| Formula | Space group | System | Method | Remark | Computed band-gap energy [eV] | experiment |
|---|---|---|---|---|---|---|
| CaBiS₂F | - | two-dimensional (2D) nanosheet | DFT (LDA) | - | 0.8 | - |
| rock-salt SrTe | Fm-3m | - | DFT-PBE | - | 1.7 | smallest direct gap = 3.6 eV (optical spectroscopy) |
| MgPdO₂(10-10) surface | R-3m | 5.3 Å slab | DFT-r2SCAN | - | 0.0 | - |
| AlBN2 | Cm | (010) surface, 8.2 Å film | DFT-PBE | - | 2.0 | - |
| AlBr₃ | C2/m | two-dimensional (2D) nanosheet, 2 monolayers | HSE06@PBE | - | 5.0 | - |
| CoTe(11-20) surface | P6₃/mmc | 7.9 Å slab | DFT-PBEsol | - | 0.0 | - |
| Sc₂TaNbO₈ | Cmmm | - | DFT-HSE06 | - | 3.7 | - |
| GaAlO3 | Cm | - | DFT-r2SCAN | - | 3.9 | GaAlO3 (alloy, R-3c): band gap = 6.45 eV (film, XPS energy-loss onset) |
| chalcopyrite CdSnAs₂ | - | - | DFT-r2SCAN | - | 0.0 | band gap = 0.26 eV |
| Si₂Te₃S | C2 | - | DFT-PBEsol | - | 0.8 | - |
| SnPtS₂Se₂ | Pm | two-dimensional (2D) nanosheet, 1 monolayer | HSE06@PBE | - | 1.6 | - |
| MgPdPt₂N₃F₃ | Pm | - | DFT (LDA) | - | 0.0 | - |
| HfO₂ | - | slab model of the (100) surface, roughly 9 Å in thickness, outermost Hf sites occupied by Zr | DFT-HSE06 | - | 4.5 | - |
| η-Hf₃N₂(11-20) surface | - | 11.2 Å slab | DFT-PBEsol | - | 0.0 | - |
| InGaPAs | P3m1 | (11-20) surface, 8.1 Å film | HSEsol | - | 2.1 | - |
| chalcopyrite AgGaS₂(110) surface | I-42d | 7.9 Å slab | HSE06@PBE | - | 2.9 | bulk AgGaS2 (I-42d): band gap = 2.73 eV |
| AgInS₂ | Pna2₁ | - | DFT (LDA) | - | 0.4 | band gap = 1.96 eV (orthorhombic, single crystal) |
| MgCd₂PAs(11-20) surface | P3m1 | 8.4 Å slab | HSE06@PBE | - | 0.6 | - |
| Sc₂Ge₂S₅ | P-3m1 | two-dimensional (2D) nanosheet, 1 monolayer | rev-vdW-DF2 | - | 1.1 | - |
| InAl2N3 | P3m1 | (11-20) surface, 9.8 Å film | HSE06@PBE | - | 2.2 | - |
| MgZnO₂(010) surface | C2/m | 4.5 Å slab | RPBE | - | 0.3 | Mg0.5Zn0.5O (alloy): band gap = 4.5 eV (film, metastable solid solution) |
| rhombohedral BaTiO₃ | - | - | DFT-HSE06 | - | 4.0 | BaTiO3 (tetragonal, P4mm): band gap = 3.3 eV |
| α-TiCl₃ | - | two-dimensional (2D) nanosheet, 1 monolayer | r2SCAN+D3(BJ) | doubtful | 0.6 | - |
| Ga₅AlN₆(10-10) surface | P31m | 9.6 Å slab | DFT-PBE | - | 1.9 | - |
| CoNiB(110) surface | Fmmm | 7.2 Å slab | DFT-PBE | - | 0.0 | - |
| HfGeO₄(100) surface | Cmmm | 12.9 Å slab | DFT (LDA) | - | 1.2 | - |
| 3R-MoSe2 | R3m | sheet, 3 layers | rev-vdW-DF2 | - | 1.0 | MoSe2 (3-layer polytype, R3m): optical gap = 1.4 eV (nanostructure, 2 layers, 4 K, photoluminescence) |
| LaPd₂In(10-10) surface | P6₃/mmc | 12.0 Å slab | DFT-PBEsol | - | 0.0 | - |
| spinel ZnGa₂O₄ | Fd-3m | - | PBE0@PBE | - | 4.7 | - |
| GeCSi₄ | P-1 | - | DFT-HSE06 | - | 1.1 | - |
| zinc-blende CdTe | F-43m | (110) surface, 13.8 Å film | DFT-PBE | - | 1.3 | bulk CdTe (zinc blende, F-43m): band gap = 1.5 eV (300 K, photoreflectance) |
| In6Sn | C2/m | (100) surface, 11.2 Å film | DFT-PBE | - | 0.0 | - |